Computed values

With PET-OMAD-S (machine-learned potential), we obtain for Sc6S5 (C2/m) a ΔH_f of -1.85 eV per atom.
With r²SCAN, we obtain for CdZnLi2As2 (P-4m2) an average volume per atom of 18.9 Å3/atom.
With rVV10, we obtain for arsenic substituting for selenium (site 2 of 4) in Ga3In5Te4Se4 (P3m1) (1/12 substitution) (remark: doubtful) a M_tot per cell of 0.333 Bohr magnetons and a largest atomic spin magnetic moment of 0.058 Bohr magnetons.
Calculations on MoNa3O3F3 (R3) with r²SCAN yield a length of lattice vector a of 5.591 angstrom and a lattice constant c of 14.54 angstrom. As measured, it has a = 5.631, c = 14.546 Å (diffraction).
Calculations on manganese substituting for nickel in double perovskite WNiCa2O6 (1/4 substitution) with optPBE-vdW (remark: doubtful: it includes the strain energy of another functional's geometry) yield a substitutional energy of -1.51 eV.
Calculations on a neutral sulfur vacancy defect (site 2 of 3) in Y6BS5 (C2/m) (cell size N_atoms = 36) with r²SCAN+SOC yield a density of electronic states g(E) within roughly 0.4 eV on either side of the Fermi level of 0.331 states/eV per atom.
With HISS, we obtain for the (110) surface of Cs2RuCl6 (Fm-3m) (3.6 Å film) a calculated band gap E_g of 2.90 eV.
With r²SCAN, we obtain for the WV (001) surface (P4/nmm) (t_film = 12.2 Å) a surface energy per unit area of 4.09 J m⁻².
With PBEsol, we obtain for neutral interstitial nitrogen in Pd9VTa2 (P4/mmm) (cell size N_atoms = 24) (remark: not the ground state) a density of electronic states g(E) within roughly 0.4 eV on either side of the Fermi level of 0.683 states/eV per atom, a spin polarization P close to the Fermi level of 33.18 %, a M_tot per cell of 3.831 Bohr magnetons and a largest atomic spin magnetic moment of 1.291 Bohr magnetons.
Calculations on iron substituting for nickel in gamma-nickel orthosilicate (1/8 substitution) with HSE06 yield a length of lattice vector a of 8.070 angstrom, a ⟨d_NN⟩ (dopant site, 6-fold coordination) of 2.102 angstrom and a relative change in volume per atom of 0.872 %.
With PET-OMat-S (machine-learned potential), we obtain for strontium substituting for rubidium in OsAcRb2O6 (Fm-3m) (1/8 substitution) a substitutional energy of -2.27 eV.
With HISS, we obtain for CmAs (Fm-3m) a density of electronic states g(E) within roughly 0.2 eV on either side of the Fermi level of 0.062 states/eV per atom, a spin polarization P close to the Fermi level of 86.16 % and a largest atomic spin magnetic moment of 6.838 Bohr magnetons.